Calculated properties

Boltzmann equation in PET-MAD, on a structure that the potential relaxed and DFT didn't run on SrCu2O4 [I41/a], temperature: 300 finished: isotropic average of the lattice thermal conductivity κ_l at room temperature from MLP-based BTE calculations = 12.40 W/m-K, lattice thermal conductivity (LTC) along the highest-LTC direction, MLFF-based BTE, 300 K = 12.44 W/m-K, lattice thermal conductivity along the least conductive direction at room temperature (BTE, machine-learned potential) = 12.32 W/m-K, highest-to-lowest directional ratio of lattice thermal conductivity κ_l at room temperature obtained by solving the BTE with a machine learning potential (MLP) = 1.01, average isotopically pure lattice thermal conductivity at room temperature (BTE, machine-learning potential) = 12.48 W/m-K, mean frequency-normalised phonon linewidth at room temperature from MLIP-based Boltzmann transport = 1.39 %
PBE0 run on Ra16Lu8Ta7NbO48 [Fm-3m] finished: formation energy per atom = -3.22 eV/atom
r²SCAN run on HfTi3Ir4SnSb3 [P-43m] finished: formation energy per atom = -0.88 eV/atom
r2SCAN+U run on hexagonal delafossite YCuO2 finished: atomic volume = 15.3 A^3/atom
revTPSS run on IrGe [Pnma] finished: formation energy per atom = -0.33 eV/atom [experiment: formation enthalpy = -66.2 kJ/mol (by direct synthesis calorimetry)]
PBEsol run on Mg3Ta5Au4 [P4/mmm] finished: total magnetic moment per atom = 0.00 Bohr magnetons per atom
r2SCAN+DMFT at 600 K with U = 6.2 eV, J = 0.76 eV and a fixed double counting, paramagnetic, with an assumed rate for phonons run on TmCr6GaGe5 [Pm], u: 6.2, j: 0.76, double counting: fixed, bands: r2scan, kelvin: 600 finished: electrical resistivity ρ of the paramagnetic phase at 600 K from DMFT = 138 μΩ cm
DD-RSH-CAM with spin-orbit coupling run on CdAlSbTe [Pmn21] finished: calculated bandgap difference (lowest direct − fundamental, DD-RSH-CAM) = 0.00 eV
r2SCAN+rVV10 run on In2Te [P-3m1], (0001) facet finished: work function φ = 3.81 eV
r²SCAN run on InTaO4 [I41md] finished: total magnetic moment per atom = 0.00 Bohr magnetons per atom
r2SCAN+U run on KGaV2O7 [P21/c] finished: bulk modulus = 71 GPa
r²SCAN run on LuB12 [Fm-3m] finished: formation energy per atom = -0.26 eV/atom
ensemble Monte Carlo (on r2SCAN's valleys corrected by HSE06) run on MgZnTe2 [R3m], bands: hse06, direction: fastest, kelvin: 300, field: 100, length: 50 finished: electron peak velocity v_peak = 1.63 10⁷ cm/s, field strength at which the electron drift velocity rises to 90% of its maximum = 21 kV/cm, threshold field E_th for peak electron velocity = 29 kV/cm, relative decrease in electron velocity between the peak-velocity field and twice that field = 29 %, electron drift velocity v_d at E = 100 kV/cm = 0.91 10⁷ cm/s, average electron energy at 100 kV/cm = 0.728 eV
r²SCAN run on Na2Si2O5 [P21] finished: high-frequency relative permittivity = 2.24, min. optical phonon freq. = 50 cm^-1, ω_max(Γ) with LO–TO splitting = 1181 cm^-1, Pekar factor 1/ε_∞ − 1/ε_0 = 0.242
an optimally tuned hybrid (PBE-based) run on Ba3AlSb3 [Cmce] finished: tuned short-range exact-exchange admixture = 30.7 %, ⟨r²⟩ − ⟨r⟩² of the Wannier function used for tuning = 4.74 Å²
r2SCAN+rVV10 run on CsRb2BaBi4O12 [P4/mmm] finished: bulk modulus = 119 GPa
HSE06 run on KNiO2 [C2/m] finished: HSE06 Raman shift of the most intense line = 594 cm^-1, HSE06 differential Raman cross section per unit volume of the most intense peak above 50 cm⁻¹ = 638.4 10⁻⁹ per cm and steradian, HSE06-calculated total Raman efficiency S_tot for shifts above 50 cm⁻¹ without LO lines = 740.7 10⁻⁹ per cm and steradian, integrated intensity of the strongest Raman mode normalized to the total spectral area, calculated with HSE06 = 86 %, HSE06 maximum zone-center phonon frequency without the non-analytical term correction = 619 cm^-1
r²SCAN run on MnFe6Co2 [C2/m], (53-1) facet finished: work function φ = 4.10 eV
r2SCAN+rVV10 run on CaSn4Te5 [R-3m] finished: density = 5.98 g/cm3, decomposition energy (negative if stable) = 27 meV/atom, energy of cohesion = 3.45 eV/atom
r²SCAN run on CdZn2Te3 [Cc] finished: bulk modulus = 46 GPa
r2SCAN+rVV10 run on Ba3P [P63/mcm], (21-30) facet finished: work function φ = 2.38 eV
r²SCAN run on Cs4CdGa12Sb6P4 [Cm] finished: shear modulus μ = 40 GPa, Young modulus = 94 GPa
r²SCAN run on Sr4Be2GeSi3O14 [Cm] finished: bulk modulus = 109 GPa
r²SCAN run on Sc2FeC2 [I4/mmm], (110) facet finished: E_surf = 1.24 J m⁻²
r²SCAN run on sinoite (Si2ON2) finished: calculated bandgap = 5.60 eV
HSE06 run on MnSe [P63/mmc] finished: formation energy per atom = -1.02 eV/atom [experiment: MnSe (Fm-3m): formation enthalpy = -156 kJ/mol (give or take 0.054, at 298 K, by Knudsen effusion)]
Boltzmann transport at a constant relaxation time (r2SCAN's bands fitted to HSE06's, with spin-orbit coupling) run on Sn3Ge [Pmc21], temperature: 300, bands: hse06, doping: 20 finished: Seebeck coefficient at room temperature and an electron concentration of 10²⁰ cm⁻³ in the constant relaxation time approximation = -47 uV/K, conductivity effective mass at an electron concentration of 10²⁰ cm⁻³ and 300 K = 0.15 m₀, complexity factor (n-type, 10²⁰ carriers/cm³, 300 K) = 3.5, S (p-type, 10²⁰ cm⁻³, 300 K, constant τ) = 42 uV/K, p-type conductivity mass at room temperature and a doping level of 10²⁰ cm⁻³ = 0.38 m₀, N_v*K* for holes (p = 10²⁰ cm⁻³, T = 300 K) = 0.8
r²SCAN run on ReAl2Sn [P21/c] finished: formation energy per atom = -0.08 eV/atom
Meep, on r2SCAN with the gap of HSE06 run on SrGe7N10 [Pc] finished: flat-lens zone efficiency at λ = 532 nm = 33 %
PBE0 run on CsReO4 [F-43m] finished: calculated bandgap = 7.01 eV
r2SCAN+rVV10 run on Y4Se3S [I4/mmm] finished: density = 5.64 g/cm3, decomposition energy (negative if stable) = 19 meV/atom, energy of cohesion = 5.66 eV/atom, density of states at the Fermi level = 0.45 per eV per atom
TASK run on rhombohedral Lu6MoO12 finished: calculated E_g^dir − E_g (TASK) = 0.07 eV